DFT results

SevenNet-l3i5 (machine-learned potential) gives Co3PdSi4 (space group R3, no. 146) (+1.5% [0001] uniaxial strain) an average volume per atom of 12 Å3/atom. MACE-MPA-0 (machine-learned potential) predicts that BaPbRu2O6 (space group I-42m) (remark: without LO-TO splitting) has a highest optical phonon frequency at Γ of 539 cm⁻¹. r²SCAN gives CuAu-ordered GaP0.5As0.5 (using the Al2PAs cell parameters) an average nearest-neighbor distance of 2.401 Å and a mean Ga-site bond distance (CN = 4) of 2.415 Å. PET-MAD-S 1.6 (machine-learned potential) predicts that AgCu2Sn (space group R3m, no. 160) has an enthalpy of formation of 0.1 eV atom⁻¹. SevenNet-l3i5 (machine-learned potential) predicts that MnFe2Pt4Ni5 (space group Pmmm, no. 47) (-1% [100] uniaxial strain) has an energy relative to the unstrained structure of 0.547 meV per atom and a uniaxial stress (+ tensile, − compressive) of -1.329 GPa. rSCAN predicts that CrTiHfN3 (space group Imm2, no. 44) has a DOS near E_F (about ±0.2 eV) of 0.301 states/eV per atom, a spin polarisation in the vicinity of the Fermi level of -22.57 % and a largest local magnetic moment (spin contribution) of 2.697 Bohr magnetons. GGA-PBEsol gives a nanosheet of B2PN (uniaxially strained by -1.6% along a shortest lattice vector) (remark: doubtful: the differences between the cells may be largely numerical noise or rounding) an electron band mass of 0.55 m₀. PBE+D3(BJ) gives ZnSnO2 (space group P4mm, no. 99) (remark: doubtful) a hole effective mass m_h* harmonically averaged over directions of 1.174 m₀. r²SCAN gives ordered In0.5Ga0.5P0.5As0.5 (space group Pmm2, no. 25) (biaxially strained by +1% in the (100) plane) an energy relative to the unstrained structure of 2.052 meV per atom and a mean in-plane normal stress in the tension-positive convention of 1.470 GPa. r²SCAN gives ThOs2Si2 (space group I4/mmm, no. 139) (-1.5% [001] uniaxial strain) a cell parameter a of 4.241 Å, a c of 9.611 Å, a volumetric mass density of 12.85 g/cm^3, an average nearest-neighbor distance of 2.565 Å, a minimum first-shell distance around Th of 3.205 Å and a longest center-to-vertex distance in the Th coordination polyhedron of 3.538 Å. Experimentally, unstrained ThOs2Si2 (I4/mmm) has a = 4.19 Å. RPBE gives PbAl2HfO6 (space group P4/mmm, no. 123) (pressure: 4 GPa) a calculated E_g^dir of 3.033 eV. PBE+D3(BJ) predicts that AlB5P6 (space group Amm2) has an enthalpy of formation of 0.2 eV atom⁻¹. r²SCAN predicts that K2PbO3 (space group Cmcm, no. 63) has an average volume per atom of 19 Å3/atom. In experiments on K2PbO3 (P63/mcm), the volume is 15.87 Å³/atom (diffraction). GGA-PBE gives chalcopyrite CuInSe2 (space group I-42d) (+1% biaxial strain in the (001) plane) a cell parameter a of 5.928 Å, a c of 11.66 Å, a volumetric mass density of 5.453 g/cm^3, an average nearest-neighbor distance of 2.506 Å, a minimum first-shell distance around Se of 2.456 Å and a longest center-to-vertex distance in the Se coordination polyhedron of 2.657 Å. Experimentally, unstrained CuInSe2 (chalcopyrite, I-42d) has a = 5.782 Å and a density of 5.77 g/cm³. GGA-PBEsol gives famatinite Cu3SbS4 (biaxially strained by +1% in the (001) plane) a DOS near E_F (about ±0.2 eV) of 0.263 states/eV per atom, an energy relative to the unstrained structure of 0.880 meV per atom and a mean in-plane normal stress in the tension-positive convention of 0.774 GPa. GGA-PBE predicts that LiAuB2C2 (space group P-3m1, no. 164) has a DOS near E_F (about ±0.2 eV) of 0.270 states/eV per atom.